r²SCAN+rVV10 with HSE06 band edges predicts that the point defect H$_{\mathrm{i}}$ in Al$_2$TeSe$_2$ (I4$_1$md, #109) (at the defect's most favorable μ limit) has a formation energy with Fermi level in mid gap of 1.49 eV. r2SCAN predicts that Sr2MnNbO6 (I4/m) has an energy of formation of -2.96 eV per atom. r2SCAN predicts that the V$_{\mathrm{Be}}$–V$_{\mathrm{O}}$ center in wurtzite beryllium oxide (P6$_3$mc, #186) (remark: v_Be–v_O(-4) is lower with its parts further apart; v_Be–v_O(-4) may not be converged) has a metastable transition level above valence band (-3/-4) of 8.56 eV. r²SCAN+U gives the (110) surface of Na$_2$UO$_2$(BO$_3$) (Cmcm, #63) (O-terminated, with U beneath) an outer atoms move out from slab middle (O) of -0.35 Å. r²SCAN+rVV10 with HSE06 band edges predicts that the point defect H$_{\mathrm{i}}$ in tungsten dichloride dioxide (WO$_2$Cl$_2$) (Pmc2$_1$, #26) (at the defect's most favorable μ limit) (remark: further charges may be stable) has a formation energy with Fermi level at valence band top (charge +1) of -1.74 eV and a formation energy with Fermi level at valence band top (charge 0) of 0.47 eV. r²SCAN with HSE06 band edges predicts that the point defect Sr$_{\mathrm{i}}$ in Sr$_5$Ge$_2$N$_6$ (C2/c, #15) (remark: further charges may be stable) has a transition level above valence band (+2/+1) of 2.48 eV, a transition level below conduction band (+2/+1) of 0.03 eV, a transition level above valence band (+1/0) of 2.50 eV and a transition level below conduction band (+1/0) of 0.01 eV. HSE06 gives the random-alloy phase of WSSe (P6$_3$/mmc, #194) a calculated band gap with spin-orbit coupling of 1.48 eV, a calculated least direct gap of 2.08 eV and a calculated gap bowing of 0.00 eV. Measurements on WSSe (P3m1) find an optical gap of 1.89 eV (film, 1 layer, 4 K, reflectance contrast and photoluminescence). Measurements on WSSe (alloy, P63/mmc) find an optical gap of 1.77 eV (1 layer, micro-photoluminescence peak). r²SCAN with HSE06 band edges predicts that the point defect Mg$_{\mathrm{Sb}}$ in SbP$_5$O$_{14}$ (Pnma, #62) (remark: further charges may be stable) has a transition level above valence band (0/-1) of 1.76 eV and a transition level below conduction band (0/-1) of 4.56 eV.